crystal & symmetry & case & experiment & theory & remark & result \\
\hline
FeCo2 & P-3m1 & - & - & PET-OMat-S (machine-learned potential) & - & ΔH$_{f}$ 0.04 eV/atom \\
InGa2SbAs2 & P3m1 & Cd substituting for Ga (next to 1 As and 3 Sb), 25% Cd & - & revTPSS & - & mean density of states in a window of roughly ±0.4 eV centred on E$_{F}$ 0.155 states/eV per atom \\
ordered Hf$_{0.5}$Ti$_{0.5}$Si$_{2}$ & Amm2 & - & - & SevenNet-l3i5 (machine-learned potential) & - & G$_{Hill}$ 75.64 GPa; Hill-averaged Young's modulus 194.1 GPa \\
(11$\bar{2}$0)-oriented ordered CdSe$_{0.5}$Te$_{0.5}$ surface & R3m & 6.8 Å thick & - & HSE06@PBE & - & valence band maximum below the vacuum level 5.94 eV \\
Fe$_{3}$Co$_{5}$ & Amm2 & - & - & PBEsol & - & total magnetic moment per atom 1.89 μ_B/atom \\
AuIn2 & Fm-3m & (110) surface, 7.1 Å film & - & PET-OMAD-S (machine-learned potential) & - & γ$_{surf}$ 0.69 J m⁻² \\
TiSnS3Se & P3m1 & neutral S-on-Sn antisite, 24-atom cell & - & PBE+D3(BJ) & - & average outward displacement of the defect's nearest neighbors -0.103 angstrom; greatest distance moved by any host atom 0.108 angstrom \\
In5P3As2 & Imm2 & (100) surface, 8.6 Å film & - & PBE & - & valence band maximum below the vacuum level 5.09 eV \\
VTaO$_{4}$ & I$\bar{4}$m2 & - & - & AM05 & doubtful & mean density of states in a window of roughly ±0.4 eV centred on E$_{F}$ 0.485 states/eV per atom; spin polarisation near the Fermi level 90.16 % \\
(11$\bar{2}$0)-oriented Ge$_{3}$C surface & R3m & 3.6 Å thick & - & PBEsol & - & γ$_{surf}$ 0.57 J m⁻² \\
ordered InP$_{0.2}$As$_{0.8}$ & I$\bar{4}$ & - & - & PBEsol & - & length of lattice vector a 9.556 angstrom; c-axis lattice parameter 6.046 angstrom; mass density 5.442 g/cm3; nearest-neighbor distance averaged over all atoms 2.594 angstrom; smallest interatomic separation 2.557 angstrom \\
TiGeSi2N4O2 & P1 & - & - & MACE-MPA-0+D3(BJ) (machine-learned potential) & - & transverse acoustic velocity v$_{T}$ in polycrystalline form 3.753 km s⁻¹; Debye characteristic temperature from elastic data 521.4 K \\
akimotoite (magnesium metasilicate) & - & (0001)-oriented surface, 13.7 Å thick & - & PBE & - & conduction band minimum below the vacuum level 1.06 eV \\
(0001)-oriented lonsdaleite-type tin surface & - & hydrogen-terminated film, 3.9 Å thick & - & RPBE & - & conduction band minimum below the vacuum level 4.23 eV \\
LaSc$_{2}$BiO$_{6}$ & R3 & Zr replacing Sc (site 2 of 2), with 25% zirconium & - & revPBE & - & total magnetic moment per cell 0.990 μB; maximum site-projected spin moment 0.487 μB \\
C (carbon) & Fmmm & nanosheet, 1 ML & C (graphene, P63/mmc): work function 4.34 eV (monolayer, film) & r²SCAN & doubtful & work function 4.31 eV \\